GGA-PBEsol run on Ta3NiSi4 (Pm, #6) finished: volume per atom = 14 Å^3/atom
GGA-PBE run on ordered In0.5Ga0.5N (R3m, #160) finished: volume per atom = 14 Å^3/atom
rev-vdW-DF2 run on BN (P-6m2, #187) finished: volume per atom = 9 Å^3/atom; vs experiment: BN (F-43m): volume = 5.91 Å³/atom (diffraction)
GFN1-xTB (tight binding) run on Ga3Al3AsP5 (P1, #1), at 0.5 GPa finished: volume per atom = 22 Å^3/atom
GFN1-xTB (tight binding) run on Mo3ReS8 (P-6m2), at 0.5 GPa (remark: doubtful: it relaxed to a cell whose proportions differ from the given one's by over 8%) finished: volume per atom = 18 Å^3/atom
GGA-PBE run on Ni4InGaZn2 (Pmmm) finished: volume per atom = 13 Å^3/atom
GGA-PBEsol run on Sc2MoN2O2 (P-6m2, #187) finished: volume per atom = 12 Å^3/atom
MACE-MPA-0 (machine-learned potential) run on BaCoFeAs2 (I-4m2, #119) finished: volume per atom = 20 Å^3/atom